DFT results

DFT (PBE) run on pyrite-type magnesium peroxide, compare: mixture finished: equilibrium volume V_0 (GGA-PBE) = 9.78 A^3/atom, PBE formation energy = -1.676 eV per atom; vs experiment: formation enthalpy -148.9 kcal/mol (298 K)
DFT (PBE) run on SiB6O11 (C2), compare: mixture finished: equilibrium volume V_0 (GGA-PBE) = 23.74 A^3/atom, PBE formation energy = -2.449 eV per atom
DFT (PBE) run on TaZn3 (Pm-3m), compare: unasked finished: equilibrium volume V_0 (GGA-PBE) = 15.13 A^3/atom, PBE formation energy = -0.067 eV per atom
DFT (PBE) run on LaAuGe (P63mc, hexagonal), compare: elements finished: equilibrium volume V_0 (GGA-PBE) = 24.10 A^3/atom, PBE formation energy = -0.887 eV per atom; vs experiment: volume 23.45 Å³/atom (diffraction)
DFT (PBE) run on Cu2IrO3 (C2/m), compare: mixture finished: equilibrium volume V_0 (GGA-PBE) = 12.20 A^3/atom, PBE formation energy = -0.477 eV per atom, largest atom-resolved magnetic moment from GGA-PBE = 0.60 μ_B
DFT (PBE) run on dehydroxylated pyrophyllite (Al2Si4O11), compare: mixture finished: equilibrium volume V_0 (GGA-PBE) = 14.43 A^3/atom, PBE formation energy = -2.817 eV per atom; vs experiment: volume 13.02 Å³/atom (diffraction)
DFT (PBE) run on ZrGeTe (P4/nmm, tetragonal), compare: elements finished: equilibrium volume V_0 (GGA-PBE) = 23.37 A^3/atom, PBE formation energy = -0.796 eV per atom; vs experiment: volume 21.42 Å³/atom (diffraction)
DFT (PBE) run on NaInF4 (I41/amd), compare: structure finished: equilibrium volume V_0 (GGA-PBE) = 12.67 A^3/atom, PBE formation energy = -2.565 eV per atom